DFT results

According to DFT-LDA, SnSiGe2 [R3m, No. 160] (ε_biax = +1.6% in the (0001) plane) has a calculated band gap of 0.00 eV.
According to HSE06@PBE, SnGe3O8 [Immm, No. 71] (under uniaxial strain of +1.6% in the [010] direction, other dimensions fixed) has a calculated band gap of 2.81 eV.
According to optB88-vdW, PbZrBa2O6 [I4/m, No. 87] has a calculated band gap of 1.51 eV.
At the DFT (PBEsol) level, SrHfC4 [C2/m] shows a calculated band gap of 0.00 eV.
According to HSE06@PBE, ZnMgO2 [P3m1, No. 156] (P3m1-ordered, unlike-pair fraction 33%) has a calculated band gap of 3.40 eV. When Mg0.5Zn0.5O (alloy) is measured, the band gap is 4.5 eV (film, metastable solid solution).
According to r2SCAN meta-GGA, β-GaSe [P63/mmc] (+1.6% biaxial strain in the (0001) plane, other dimensions held) has a calculated band gap of 1.02 eV. In experiments on unstrained GaSe (P63/mmc), the band gap is 2.01 eV (295 K, photoluminescence peak).
According to GW (G0W0 from PBE), Ba2ZrTiO6 [Fm-3m] has a calculated band gap of 3.95 eV. In experiments on Ba2ZrTiO6 (alloy, Pm-3m), the band gap is 3.3 eV (diffuse reflectance).
According to r2SCAN+SOC, Cs2AuSbCl6 [P4/mmm] (at 3 GPa) has a calculated band gap of 0.00 eV.
According to LDA+U, TaNbV2O10 [Pm] has a calculated band gap of 1.84 eV.
According to DFT-LDA, cubic ZrPbO3 [Pm-3m, No. 221] has a calculated band gap of 2.27 eV.
At the GLLB-SC level, Zn4MgO5 [Imm2, No. 44] (under uniaxial strain of +2.4% in the [010] direction, other dimensions fixed) shows a calculated band gap of 2.79 eV. Experiment gives Mg0.2Zn0.8O (wurtzite, P63mc) a band gap of 3.58 eV (film, 300 K, UV-Vis transmittance and reflectance).
According to optB88-vdW, Ni2OSI2 [Pmm2] (on the lattice of Ni2OSBr2) has a calculated band gap of 0.00 eV.
According to GFN1-xTB (tight binding), GeTi3O8 [P-4m2, No. 115] (with the lattice vectors of HfTi3O8) has a calculated band gap of 1.78 eV.
According to DFT (PBEsol), Co2NiCu [Pmm2] (-3.6% biaxial strain in the (001) plane, other dimensions held) has a calculated band gap of 0.00 eV.
At the revPBE level, SnAl2BaO6 [R32, No. 155] shows a calculated band gap of 0.43 eV.
At the PBE+D3 level, Bi3SbTe6 [R3m, No. 160] shows a calculated band gap of 0.19 eV.
At the vdW-DF-cx level, Zr2Mo3C3Sn2 [P3m1, No. 156] (with the lattice vectors of Ge2Mo3C3Sn2) shows a calculated band gap of 0.00 eV.
According to DFT (PBE), Ge2SiC [Pmm2, No. 25] (P = 6 GPa) has a calculated band gap of 0.00 eV.
At the AM05 level, paraelectric TaLiO3 (ε_[0001] = +2%, uniaxial) shows a calculated band gap of 3.17 eV. Measurements on unstrained TaLiO3 (R3c) find a band gap of 4.53 eV (powder, diffuse reflectance).
According to revPBE+D3(BJ), beta-AlGaO3 has a calculated band gap of 3.09 eV. Experiment gives AlGaO3 (alloy, R-3c) a band gap of 6.45 eV (film, XPS energy-loss onset).
According to revTPSS, In2Ga2SeTe3 [Pmm2] (at 4.5 GPa) has a calculated band gap of 0.00 eV.
At the PBE0@PBE level, 2H-WTe2 (+1.5% biaxial strain in (0001), no Poisson relaxation) shows a calculated band gap of 1.81 eV. Experimentally, WTe2 (6-layer polytype, Pmn21) has a band gap of 0.03 eV (film, doped, 2 layers, 10 K, ARPES).
According to WC, HgCdSTe [R3m, No. 160] (ε_biax = -1.5% in the (0001) plane) has a calculated band gap of 0.00 eV.
At the HSE06 hybrid DFT level, orthorhombic Ti2La2O7 [Cmc2_1, No. 36] shows a calculated band gap of 4.45 eV. Experiment gives Ti2La2O7 (P21) an optical gap of 4.0 eV.
According to DFT (PBEsol), Pt8MoHf [P-1, No. 2] (under uniaxial strain of +2.4% in the [001] direction, other dimensions fixed) has a calculated band gap of 0.00 eV.
According to DFT (PBEsol), Ti2SrCaO6 [P4/mmm, No. 123] (with the lattice vectors of CaSrHf2O6) has a calculated band gap of 1.55 eV.
At the HSE06 hybrid DFT level, TiSiO4 [F-43m, No. 216] shows a calculated band gap of 5.69 eV.
According to DFT-LDA, ScGa2Al3N6 [P3m1] has a calculated band gap of 2.72 eV.
At the DFT (PBEsol) level, Ga2InAl5Sb2As6 [Pm, No. 6] (ε_[010] = +2%, uniaxial) shows a calculated band gap of 0.63 eV.
At the r2SCAN+rVV10 level, MoWS4 [P-6m2, No. 187] (ε_biax = +1% in the (0001) plane) shows a calculated band gap of 0.78 eV. Experimentally, unstrained MoWS4 (alloy, P63/mmc) has a band gap of 1.4 eV (photoluminescence at ambient conditions).
At the revPBE level, ZrBaS3 [P6_3/mmc, No. 194] shows a calculated band gap of 0.00 eV. In experiments on ZrBaS3 (distorted perovskite, Pnma), the band gap is 1.81 eV (ceramic, 300 K, photoluminescence).
At the PBE+D3(BJ) level, TlCsCl3 [Fm-3m, No. 225] (ε_[111] = -1%, uniaxial) shows a calculated band gap of 0.99 eV. When unstrained TlCsCl3 (perovskite) is measured, the optical gap is 2.5 eV (approximate).